With HSE06 hybrid DFT, we obtain for H4PdSr2 [I4/mmm, #139] a calculated lowest direct band-gap energy E_dir of 1.972 eV. Calculations on Al2SeSCl2 [Pm] with HSE06+D3 yield a calculated E_gap of 4.70 eV. With DFT-LDA, we obtain for Br4Cs2I2Ti [Immm, #71] a mean atomic volume of 31.9 A^3/atom. Calculations on Hf2TiCrN4 [Imma] with GGA-PBEsol yield a net magnetization of 0.13 μ_B/atom. Calculations on CrCo2Sn [Fm-3m] with MACE-MPA-0 (machine-learned potential) yield a mean atomic volume of 13.3 A^3/atom. Calculations on ordered Cs0.4Na0.2Li0.4Br [P-1, #2] with GGA-PBEsol yield an average electron effective mass of 0.38 m_e. With PBEsol+SOC, we obtain for AgFe2S4 [Fd-3m, #227] (remark: not the ground state) a net magnetization of 0.40 μ_B/atom. Measurements on unstrained AgCNS (C2/c) find a volume of 17.71 Å³/atom (diffraction). With r2SCAN meta-GGA, we obtain for monoclinic AgCNS (uniaxial strain ∥ [100]: -1.5%) a mean atomic volume of 17.8 A^3/atom. With r²SCAN+D3(BJ), we obtain for SSe5SnTi2 [P3m1, #156] a calculated density of 5.155 g/cm^3, a mean nearest-neighbour (NN) spacing of 2.574 Å, a unit-cell parameter a of 3.628 Å, a cell length c of 18.12 Å and an average distance from the Ti site to its 6 nearest neighbors of 2.544 Å. Calculations on ordered Cd0.6Hg0.4Se0.4Te0.6 [Cm, #8] with Stillinger-Weber (force field) yield a mean atomic volume of 31.4 A^3/atom. As measured, Ni2Sc (Fd-3m) at ambient pressure has a volume of 13.72 Å³/atom (diffraction). Calculations on C15 Ni2Sc (at 5 GPa) with DFT-LDA yield a mean atomic volume of 12.4 A^3/atom. Calculations on AlBIn2P4 [Amm2, #38] with GGA-PBEsol yield a calculated lowest direct band-gap energy E_dir of 0.275 eV. Calculations on BaO2Zn [P3_121, #152] (uniaxial strain ∥ [0001]: +2%) with r2SCAN meta-GGA yield an average electron effective mass of 0.40 m_e. Calculations on Pb3S3Se2Zn2 [R-3m, #166] with HSE06 hybrid DFT yield a calculated lowest direct band-gap energy E_dir of 1.023 eV and a median photon energy hν for optical transitions of 3.670 eV. In experiments on CuSe (P63/mmc), the volume is 19.31 Å³/atom (diffraction). Calculations on CuSe [I4/m, #87] with DFT-LDA yield a mean atomic volume of 18.9 A^3/atom. With r²SCAN+rVV10, we obtain for MgO3Sn2 [P2_1/m, #11] an average distance from the Mg site to its 4 nearest neighbors of 1.983 Å. With HSE06 hybrid DFT, we obtain for tetragonal CaO3Ti perovskite (uniaxial strain ∥ [110]: +0.75%) a strain averaged over the two transverse directions of -0.148 %. Calculations on As4Cu4Y3 [Immm, #71] with GGA-PBEsol yield a N(E) within ~0.4 eV of EF of 0.416 states/eV per atom. Calculations on In2Al4As3Sb3 [P3m1] with r2SCAN meta-GGA yield a bulk modulus B0 of 58 GPa. With PET-OMat-S (machine-learned potential), we obtain for Cr8Sn [I4/mmm, #139] a wavenumber of the lowest-lying optical phonon at the Brillouin zone centre (negative if imaginary) of -89.61 1/cm. With HSE06 hybrid DFT, we obtain for AlBGa4N6 [R3, #146] an average electron effective mass of 0.28 m_e. With HSE06 hybrid DFT, we obtain for Fe4Si3Ti [P4/mmm, #123] (-2% (001) biaxial strain) a calculated E_gap of 1.04 eV. With HSE06 hybrid DFT, we obtain for Fe4RuTi5 [P4/mmm, #123] (uniaxial strain ∥ [110]: +2.4%) a calculated E_gap of 0.00 eV. Calculations on CdF6Mo [R-3, #148] (fixed MgMoF6 cell) with HSE06 hybrid DFT yield a maximum spin magnetic moment on a single atom of 1.286 μB. With GGA-PBEsol, we obtain for F6NaRuTl [F-43m, #216] a net magnetization of 0.22 μ_B/atom. With r2SCAN meta-GGA, we obtain for Cs2I5Sc [P4/mmm, #123] (uniaxial strain ∥ [001]: -1.5%) (remark: doubtful) a direction-averaged hole mass mh (harmonic mean) of 0.927 m_e. With r²SCAN+D3(BJ)+SOC, we obtain for changchengite (BiIrS) a mean atomic volume of 19.4 A^3/atom. Calculations on Ag3HfNaTe4 [P-43m, #215] (uniaxial strain ∥ [001]: +0.8%) with GGA-PBEsol yield a calculated lowest direct band-gap energy E_dir of 1.988 eV. With HSE06+D3(BJ), we obtain for HfSTe [P3m1, #156] a calculated E_gap of 0.32 eV. Calculations on Au2InSb [P4/mmm, #123] with optB88-vdW yield a wavenumber of the lowest-lying optical phonon at the Brillouin zone centre (negative if imaginary) of 22.76 1/cm. With MACE-MPA-0 (machine-learned potential), we obtain for Co3Ir [Immm] a ΔEf of 0.14 eV per atom. Experimentally, unstrained K2GeF6 (P-3m1) has a = 5.62, c = 4.65 Å (X-ray diffraction) and a density of 3.32 g/cm³. Calculations on K2GeF6 [P-3m1] (+1.2% biaxial strain in the (0001) plane) with GGA-PBEsol yield a unit-cell parameter a of 5.696 Å, a cell length c of 4.613 Å, a calculated density of 3.393 g/cm^3, a mean nearest-neighbour (NN) spacing of 2.053 Å, a shortest F nearest-neighbour distance of 1.822 Å and a longest F bond length in the first coordination shell of 1.822 Å.